K2CuSbCl6 in Fm-3m / DFT (r2SCAN) / crystallographic density D_x 2.958 g/cm3 / mean nearest-neighbour (NN) spacing 2.715 angstrom / length of lattice vector a 10.22 angstrom / mean distance between the chlorine site and the 2 closest atoms 2.556 angstrom
monoclinic hafnium dioxide in P2₁/c, at a pressure of 7.5 GPa / HSE06@PBE / calculated direct band gap 6.285 eV; vs lab value: HfO2 (monoclinic, P21/c) at ambient pressure: smallest direct gap 5.61 eV (powder, 300 K, diffuse reflectance)
half-Heusler lithium zinc phosphide / DFT (PBEsol) / G_VRH 55.53 GPa / C44 60.40 GPa / transverse wave speed c_T in a polycrystalline solid 3.837 km s⁻¹
hexagonal LiK₅Se₃ in P6̄2m / DFT (r2SCAN) / calculated direct band gap 1.860 eV
rhombohedral Zn₃Cd₂Mg₂O₇ in R3m, -2.4% biaxial strain parallel to (0001) / DFT (PBE) / strain-induced change in total energy 9.539 meV/atom / average of the two in-plane principal stresses (tension taken as positive) -4.697 GPa
cubic In₄SbAs₃ in P4̄3m / DFT (PBE) (remark: doubtful) / softest optical mode frequency at q = 0 (negative if unstable) 44.76 cm⁻¹
tetragonal PbZrO₃ (lead zirconium oxide) in P4mm, lattice fixed to that of PbTiO₃ / DFT (PBEsol) / static dielectric constant ε_0 106; vs lab value: unstrained PbZrO3 (Pbam): static permittivity 200
GaB5N3Sb3 in C2, at 3 GPa / PBE+D3(BJ) (remark: doubtful: the gap is so narrow that the bands may be inverted) / hole effective mass m_h* harmonically averaged over directions 0.126 m0
Zn3SeTe2 in P3m1 / vdW-DF-cx (remark: doubtful: it includes the strain energy of another functional's geometry) / ΔE_f -0.3 eV atom⁻¹
orthorhombic NiCo₇ in Pmm2, +1.5% biaxial strain parallel to (001) / DFT (PBEsol) / calculated bandgap energy 0.0 eV
orthorhombic Al₈NiCoRh₂Ru₄ in Cmmm / DFT (PBEsol) / volume 13 Å³/atom
trigonal Gd₃LaO₆ in P3m1 / HSEsol / magnetization M 2.1 μB per atom
Pb2Hg2Se3Te in Pm / DFT (PBEsol) / crystallographic density D_x 7.882 g/cm3 / mean nearest-neighbour (NN) spacing 2.724 angstrom / length of lattice vector a 7.507 angstrom / lattice constant b 4.352 angstrom / unit cell dimension c 8.000 angstrom / cell angle beta (conventional cell) 108.0 deg
monoclinic ZrHfCo₄Si₄ in C2/m, -1.6% biaxial strain parallel to (001) / DFT (PBE) / DOS near E_F (about ±0.2 eV) 0.553 states/eV per atom / strain-induced change in total energy 7.640 meV/atom / average of the two in-plane principal stresses (tension taken as positive) -6.044 GPa
tetragonal PdWSi in I4mm, lattice fixed to that of WGeSi / revTPSS / calculated bandgap energy 0.0 eV
monoclinic NbS₂Cl₂ in C2/m, uniaxial ε_[001] = -3.6%, ε_⊥ = 0 / HSE06@PBE / calculated bandgap energy 2.1 eV; vs lab value: unstrained NbS2Cl2 (C2/m): band gap 1.89 eV (single crystal, 298 K, indirect, optical absorption)
InP (indium(III) phosphide), -0.5% biaxial strain parallel to (001) / MACE-MPA-0 (machine-learned potential) / strain-induced change in total energy 0.336 meV/atom / average of the two in-plane principal stresses (tension taken as positive) -0.406 GPa
trigonal In₂PSb in P3m1 / PET-OMAD-S (machine-learned potential) (remark: without LO-TO splitting) / maximum zone-center phonon frequency (no LO-TO splitting) 306 cm⁻¹
Sn3Si4Ge7 in Cm / DFT (PBEsol) (remark: doubtful: the gap is so narrow that the bands may be crossed or inverted) / calculated direct band gap 0.056 eV
senarmontite (diantimony trioxide) / MACE-MPA-0+D3(BJ) (machine-learned potential) / volume 18 Å³/atom; vs lab value: volume 17.17 Å³/atom (diffraction)
Nb4VN5 in I4/mmm / DFT (PBEsol) / length of lattice vector a 3.056 angstrom / unit cell dimension c 21.79 angstrom / crystallographic density D_x 8.042 g/cm3 / mean nearest-neighbour (NN) spacing 2.125 angstrom / minimum first-shell distance around Nb 2.166 angstrom / largest Nb–ligand distance in the first coordination shell 2.283 angstrom
hexagonal CuAuRb₆O₂ in P6̄m2 / DFT (PBEsol) / length of lattice vector a 7.487 angstrom / unit cell dimension c 6.869 angstrom / crystallographic density D_x 4.010 g/cm3 / mean nearest-neighbour (NN) spacing 2.870 angstrom / minimum first-shell distance around Cu 3.746 angstrom / largest Cu–ligand distance in the first coordination shell 4.650 angstrom
high quartz (silicon dioxide), uniaxial ε_[112̄0] = +1%, ε_⊥ = 0 / DFT (r2SCAN) / mean nearest-neighbour (NN) spacing 1.612 angstrom / minimum first-shell distance around Si 1.612 angstrom / largest Si–ligand distance in the first coordination shell 1.614 angstrom
monoclinic AlIn₅As₆ in Cm, uniaxial strain ∥ [100]: +1.5% / DFT (r2SCAN) / largest In–ligand distance in the first coordination shell 2.688 angstrom / average transverse strain -0.381 %
monoclinic CoBiO₂F₂ in C2/c / PBE+U / ΔE_f -1.9 eV atom⁻¹
rhombohedral PbNb₂O₆ (lead metaniobate) in R3, +0.5% biaxial strain parallel to (0001) / DFT (PBE) / hole effective mass m_h* harmonically averaged over directions 2.305 m0 / strain-induced change in total energy 0.315 meV/atom / average of the two in-plane principal stresses (tension taken as positive) 0.905 GPa
trigonal Ge₂Cr₂O₅ in P3̄m1 / rev-vdW-DF2 / volume 12 Å³/atom
orthorhombic Al₈TaTi₃ in Imm2, +1% biaxial strain parallel to (010) / EAM (force field) / strain-induced change in total energy 0.483 meV/atom / average of the two in-plane principal stresses (tension taken as positive) 0.470 GPa
MoPtS4, sheet / LDA (VWN) / DOS near E_F (about ±0.2 eV) 0.526 states/eV per atom
ThIr in Cmcm / DFT (PBEsol) / volume 23 Å³/atom
LaBiAl2O6 in I-42m / MACE-MPA-0 (machine-learned potential) / softest optical mode frequency at q = 0 (negative if unstable) -120.3 cm⁻¹
hexagonal Sn₃P₄ in P6₃/m / PET-MAD-S 1.6 (machine-learned potential) (remark: without LO-TO splitting) / maximum zone-center phonon frequency (no LO-TO splitting) 381 cm⁻¹